Task: estimate the PBE+U result for Ba3V4O13 (space group C2/c) (remark: it relaxed far from the starting structure; of the electrons alone, at long wavelengths).
Answer: index of refraction (n) 1.85 and refractive index anisotropy (Δn) 0.0516

Task: estimate the B3LYP result for B1 calcium selenide (structure relaxed with r2SCAN+rVV10).
Answer: theoretical bandgap 3.45 eV
When it is measured, the band gap is 3.85 eV (NaCl type, single crystal, 2 K, indirect, X conduction band to Γ valence band).

Q: What does MS2 give for cubic Laves phase HfV2 (remark: in its own antiferromagnetic order)?
A: The magnetic moment is 0.00 μB/atom.

Task: estimate the optB86b-vdW result for inverse spinel nickel ferrite (space group No. 74).
Answer: cell length a 5.841 Å, unit-cell parameter b 5.890 Å and lattice parameter c 8.227 Å

Task: estimate the r²SCAN+D4 result for KAg2SbS3 (space group P-1).
Answer: cell length a 6.741 Å, unit-cell parameter b 9.366 Å, lattice parameter c 10.872 Å, unit-cell parameter α 90.67 °, β angle 93.18 ° and interaxial angle gamma 90.65 °

Q: What does B3LYP give for BaTm2CuO5 (space group Pnma) (remark: 4f levels left out)?
A: The theoretical bandgap is 3.65 eV.

Task: estimate the revTPSS result for L12 ScRh3.
Answer: volume per atom 14.6 Å3/atom
In experiments on it, the volume is 14.93 Å³/atom (diffraction).

Q: What does DFT-PBE give for Ti3GeC2 (space group P63/mmc)?
A: The magnetic moment is 0.00 μB/atom.

Task: estimate the PET-OMAD, Reuss's bound at 300 K, on a structure that the potential relaxed and DFT didn't result for α-Zr (space group P63/mmc).
Answer: compression modulus 86 GPa
Experimentally, it has a bulk modulus of 89.8 GPa (hcp, polycrystal, 298 K).

Task: estimate the DFT-PBE result for γ-silver iodide (remark: of the electrons alone, at long wavelengths).
Answer: index of refraction (n) 2.26 and refractive index anisotropy (Δn) 0.000
As measured, it has a refractive index of 2.2 (miersite, at 589 nm). As measured, AgI (iodyrite, P63mc) has a size of the birefringence of 0.01 (single crystal, at 589 nm).

Q: What does r²SCAN+rVV10 give for 2H-tungsten diselenide?
A: The maximum phonon frequency at Γ with the non-analytical term correction is 310 1/cm.

Task: estimate the PET-OMat, Reuss's bound at 300 K, on a structure that the potential relaxed and DFT didn't result for Ba4Ru3O10 (space group Cmce).
Answer: compression modulus 86 GPa
Measurements on it find a bulk modulus of 113.3 GPa (X-ray diffraction to 5.4 GPa).